With HSE06, we obtain for hexagonal Zn4ScZr (P6_3mc) (at the lattice parameters of ScAgZn4) a density of states within about 0.4 eV of the Fermi level of 0.730 states/eV per atom.

With LDA, we obtain for tetragonal Cr5Nb3C4 (P4mm) (spin-restricted) a density of states within about 0.4 eV of the Fermi level of 0.714 states/eV per atom.

With PBEsol, we obtain for trigonal Au3PdRbC6N6 (P312) (remark: doubtful: the average over energy may be far from the value at the Fermi level itself, and can even change the other way) a density of states within about 0.4 eV of the Fermi level of 0.329 states/eV per atom.

With mBEEF, we obtain for orthorhombic Fe2AgSbTe4 (Aem2) (biaxial ε∥ = +2.4%, (001) plane) a density of states within about 0.4 eV of the Fermi level of 0.523 states/eV per atom, a spin polarisation near the Fermi level of -2.09 % and a largest spin moment on one atom of 3.019 μB.

Calculations on InB2N2P (P3m1) with HSE06 yield a density of states within about 0.4 eV of the Fermi level of 0.029 states/eV per atom.

Calculations on orthorhombic RuCa2O4 (Cmce) with MS-PBEl yield a density of states within about 0.4 eV of the Fermi level of 0.263 states/eV per atom, a spin polarisation near the Fermi level of -53.18 % and a largest spin moment on one atom of 1.434 μB. Measurements on RuCa2O4 (S-Pbca (insulating)) find an ordered moment of 1.3 μB (for Ru, neutron powder diffraction).

Calculations on orthorhombic Sn2Os (Fmmm) (at the lattice parameters of FeSn2) with r2SCAN yield a density of states within about 0.4 eV of the Fermi level of 0.662 states/eV per atom.

With MS1, we obtain for rhombohedral Sn4Ti6Zr (R-3m) (biaxial ε∥ = +1%, (0001) plane) a density of states within about 0.4 eV of the Fermi level of 1.005 states/eV per atom.

Calculations on tetragonal Ni2La3O6 (I4/mmm) (biaxial ε∥ = -2.4%, (001) plane) with r2SCAN yield a density of states within about 0.4 eV of the Fermi level of 0.170 states/eV per atom, an energy relative to the unstrained cell of 18.96 meV/atom and a mean in-plane stress, positive in tension of -9.276 GPa.

With SOGGA11, we obtain for Cu2GaMnSe4 (Aem2) (remark: not the ground state) a density of states within about 0.4 eV of the Fermi level of 0.388 states/eV per atom, a spin polarisation near the Fermi level of 49.68 % and a largest spin moment on one atom of 3.937 μB.

With HSE06, we obtain for triclinic Sn4SbAs2 (P1) a density of states within about 0.4 eV of the Fermi level of 0.299 states/eV per atom.

With PBEsol, we obtain for orthorhombic La2AsTe (Cmme) a density of states within about 0.4 eV of the Fermi level of 0.453 states/eV per atom, a shear modulus (Hill average) of 34.71 GPa, a Young's modulus (Hill average) of 88.64 GPa, a Poisson's ratio (Hill average) of 0.277, a longitudinal speed of sound in a polycrystal of 4.154 km/s and a transverse speed of sound in a polycrystal of 2.307 km/s.

Calculations on trigonal RuCoFeGe (P3m1) (P3m1-type order, 67% pairs of dissimilar atoms) with N12 yield a density of states within about 0.4 eV of the Fermi level of 1.001 states/eV per atom, a spin polarisation near the Fermi level of -47.72 % and a largest spin moment on one atom of 2.740 μB.

With r2SCAN, we obtain for trigonal Mo3TiSe2Te6 (P3m1) (biaxial ε∥ = -1.5%, (0001) plane) a density of states within about 0.4 eV of the Fermi level of 0.302 states/eV per atom.

Calculations on triclinic AgMg3Ca4Sr4 (P1) with vdW-DF-C09 yield a density of states within about 0.4 eV of the Fermi level of 1.008 states/eV per atom.

With vdW-DF-cx, we obtain for TiWSi4 (P4/nmm) a density of states within about 0.4 eV of the Fermi level of 0.382 states/eV per atom.

Calculations on cubic GaAuLaCa (F-43m) with SCAN+rVV10 yield a density of states within about 0.4 eV of the Fermi level of 0.595 states/eV per atom.

With BEEF-vdW, we obtain for triclinic Nb2PtS6 (P1) a density of states within about 0.4 eV of the Fermi level of 0.390 states/eV per atom.

Calculations on monoclinic NiTiSrAs2 (C2) with BEEF-vdW yield a density of states within about 0.4 eV of the Fermi level of 0.662 states/eV per atom, a spin polarisation near the Fermi level of 1.23 % and a largest spin moment on one atom of 0.195 μB.

With HISS, we obtain for monoclinic Co2RhIr5Zr8 (Cm) a density of states within about 0.4 eV of the Fermi level of 0.432 states/eV per atom.

Calculations on tetragonal W2Ca3N6 (I4/mmm) (biaxial ε∥ = +2%, (001) plane) with MVS yield a density of states within about 0.4 eV of the Fermi level of 0.071 states/eV per atom.

Calculations on trigonal IrLiRbCl6 (P-31c) with r2SCAN yield a density of states within about 0.4 eV of the Fermi level of 0.515 states/eV per atom, a spin polarisation near the Fermi level of -61.43 %, a largest spin moment on one atom of 0.600 μB and an energy relative to the P312 order of -0.399 meV/atom.

With LAK, we obtain for orthorhombic CuMoNbTi (Pmmm) (biaxial ε∥ = +1.5%, (001) plane) a density of states within about 0.4 eV of the Fermi level of 0.833 states/eV per atom.

Calculations on V2NiRu7Si6 (Fmm2) (-2.25% biaxial strain in the (001) plane, other dimensions held) with r2SCAN yield a density of states within about 0.4 eV of the Fermi level of 0.456 states/eV per atom, an energy relative to the unstrained cell of 26.83 meV/atom and a mean in-plane stress, positive in tension of -15.87 GPa.

Calculations on ZrSnSi4CGe5 (R3) with r2SCAN yield a density of states within about 0.4 eV of the Fermi level of 0.428 states/eV per atom.

With PBEsol, we obtain for monoclinic NiPt2Fe4Mn (P2/m) (Pmmm atomic arrangement) (remark: doubtful: it relaxed to a cell whose proportions differ from the given one's by over 8%) a density of states within about 0.4 eV of the Fermi level of 0.770 states/eV per atom, a spin polarisation near the Fermi level of -34.46 % and a largest spin moment on one atom of 2.924 μB.

With HSE06, we obtain for tetragonal NiFe2B (I-4) (+0.5% uniaxial strain parallel to [001]) a density of states within about 0.4 eV of the Fermi level of 0.326 states/eV per atom, a spin polarisation near the Fermi level of -38.24 % and a largest spin moment on one atom of 3.132 μB.

Calculations on SnHg2STe2 (C2/m) (on the lattice of SnPb2STe2) with PBEsol yield a density of states within about 0.4 eV of the Fermi level of 0.348 states/eV per atom.

With r2SCAN, we obtain for TiTaO4 (P2/c) a density of states within about 0.4 eV of the Fermi level of 0.278 states/eV per atom, a spin polarisation near the Fermi level of 93.93 % and a largest spin moment on one atom of 0.710 μB.

Calculations on cubic Pt12Zn3Mn (Im-3m) with LDA yield a density of states within about 0.4 eV of the Fermi level of 0.796 states/eV per atom, a spin polarisation near the Fermi level of 11.65 % and a largest spin moment on one atom of 3.460 μB.

Calculations on trigonal Ni12Zr2Si7 (P-3) with PBEsol yield a density of states within about 0.4 eV of the Fermi level of 0.529 states/eV per atom.

Calculations on hexagonal Cr6ZrGe6 (P6/mmm) with SCAN yield a density of states within about 0.4 eV of the Fermi level of 0.723 states/eV per atom.